First-principles data

| Compound | Symmetry | Case | Functional | Result | experiment |
|---|---|---|---|---|---|
| chalcopyrite copper gallium disulfide | - | - | PBEsol | atomic volume 18.3 Å^3/atom | volume 18.75 Å³/atom (diffraction) |
| BaBiS3 | #74 | - | PBEsol | electronic DOS in a window of about ±0.2 eV centered on the Fermi energy 0.580 states/eV per atom | - |
| Ti4ZnInO2 | #187 | +2.4% biaxial strain parallel to (10-10) | PBEsol | atomic volume 13.7 Å^3/atom | - |
| ZrNbO4F | #17 | - | HSE06 | atomic volume 13.2 Å^3/atom | - |